SevenNet-l3i5 (machine-learned potential) gives Ta2GeC (P3m1, #156) a Hill-averaged shear modulus G_H of 24.56 GPa, a Hill Young's modulus E_H of 69.49 GPa, a C11 of 162.7 GPa, a C12 of 90.40 GPa, a C13 of 127.8 GPa and a C33 of 282.9 GPa. PBEsol predicts that HfPtGe (F-43m, #216) (at the lattice parameters of TiPtGe) has a Hill-averaged shear modulus G_H of 77.82 GPa, a Hill Young's modulus E_H of 211.6 GPa, a C11 of 327.1 GPa, a C12 of 213.6 GPa and a C44 of 96.18 GPa. PET-MAD-S 1.6 (machine-learned potential) predicts that wurtzite SiGe (P63mc) has a Hill-averaged shear modulus G_H of 49.00 GPa, a Hill Young's modulus E_H of 122.1 GPa, a relative energy vs. the R3 polymorph of -199.5 meV atom⁻¹, a Poisson's ratio (Hill) of 0.246, an empirical Vickers hardness estimate of 7.400 GPa and a speed of sound (longitudinal, polycrystalline) of 6.104 km/s. MACE-MPA-0 (machine-learned potential) gives SrGdCuO4 (I4mm, #107) a Hill-averaged shear modulus G_H of 61.52 GPa, a Hill Young's modulus E_H of 160.0 GPa, a C11 of 216.8 GPa, a C12 of 56.63 GPa, a C13 of 112.5 GPa and a C33 of 219.1 GPa. GFN1-xTB (tight binding) gives Ti6AlN7 (C2/m, #12) a Hill-averaged shear modulus G_H of 117.4 GPa, a Hill Young's modulus E_H of 299.5 GPa, a Poisson's ratio (Hill) of 0.276, a speed of sound (longitudinal, polycrystalline) of 8.175 km/s, a transverse elastic wave velocity in the polycrystal of 4.548 km/s and a Debye temperature Θ_D from the average sound velocity of 735.5 K. MACE-MPA-0 (machine-learned potential) gives AsNbO4 (Cmmm) a Hill-averaged shear modulus G_H of 64.56 GPa, a Hill Young's modulus E_H of 167.4 GPa, a Poisson's ratio (Hill) of 0.297, a speed of sound (longitudinal, polycrystalline) of 6.588 km/s, a transverse elastic wave velocity in the polycrystal of 3.543 km/s and a Debye temperature Θ_D from the average sound velocity of 507.8 K. PET-OMAD-S (machine-learned potential) gives Mo6SbSe8 (R-3, #148) a Hill-averaged shear modulus G_H of 34.55 GPa, a Hill Young's modulus E_H of 88.73 GPa, a C11 of 95.63 GPa, a C12 of 36.57 GPa, a C13 of 47.53 GPa and a C33 of 201.2 GPa. EAM (force field) gives Ag2CuAl (C2/c, #15) a Hill-averaged shear modulus G_H of 38.86 GPa, a Hill Young's modulus E_H of 105.4 GPa, a highest zone-center phonon frequency of the computed cell of 282.4 cm^-1, a Poisson's ratio (Hill) of 0.356, a speed of sound (longitudinal, polycrystalline) of 4.649 km/s and a transverse elastic wave velocity in the polycrystal of 2.197 km/s. PET-OMAD-S (machine-learned potential) predicts that wurtzite gallium antimonide has a Hill-averaged shear modulus G_H of 26.39 GPa, a Hill Young's modulus E_H of 66.85 GPa, a C11 of 85.10 GPa, a C12 of 34.03 GPa, a C13 of 22.76 GPa and a C33 of 99.85 GPa. Measurements on GaSb (F-43m) find a shear modulus of 34.2 GPa (isotropic average of measured elastic constants) and a Young's modulus of 85 GPa (polycrystal, 298 K). PET-OMat-S (machine-learned potential) predicts that TiSnS2Se2 (Cm) has a Hill-averaged shear modulus G_H of 19.59 GPa, a Hill Young's modulus E_H of 49.33 GPa, a Poisson's ratio (Hill) of 0.259, a speed of sound (longitudinal, polycrystalline) of 3.676 km/s, a transverse elastic wave velocity in the polycrystal of 2.095 km/s and a Debye temperature Θ_D from the average sound velocity of 240.0 K. PET-OMat-S (machine-learned potential) gives KEuPd5Ag5 (Cmm2, #35) a Hill-averaged shear modulus G_H of 34.40 GPa, a Hill Young's modulus E_H of 89.26 GPa, a Poisson's ratio (Hill) of 0.297, a speed of sound (longitudinal, polycrystalline) of 3.742 km/s, a transverse elastic wave velocity in the polycrystal of 2.009 km/s and a Debye temperature Θ_D from the average sound velocity of 244.1 K. MACE-MPA-0 (machine-learned potential) gives Hf4TaC5 (I4/mmm, #139) a Hill-averaged shear modulus G_H of 219.6 GPa, a Hill Young's modulus E_H of 531.7 GPa, a C11 of 595.1 GPa, a C12 of 180.4 GPa, a C13 of 145.4 GPa and a C33 of 623.8 GPa.